| Formula | Space group | System | measured | Theory | Remark | Result |
|---|---|---|---|---|---|---|
| tantalum tetratelluride | P4/mcc | (110) face, 14.1 Å film | - | GGA-PBE | - | WF 3.93 eV |
| C6Nb3TaV2 | C2/m | - | - | SevenNet-0 (machine-learned potential) | - | formation enthalpy -0.48 eV per atom |
| Al3As3Ga2InP3 | Cm | Sn dopant on a P site (site 1 of 2), 1 in 9 | - | r2SCAN meta-GGA | doubtful: it includes the strain energy of another functional's geometry | energy of substitution 2.52 eV |
| chalcopyrite silver selenogallate | - | - | volume = 24.42 Å³/atom (diffraction) | r2SCAN meta-GGA | - | V/N 24.9 Å^3/atom |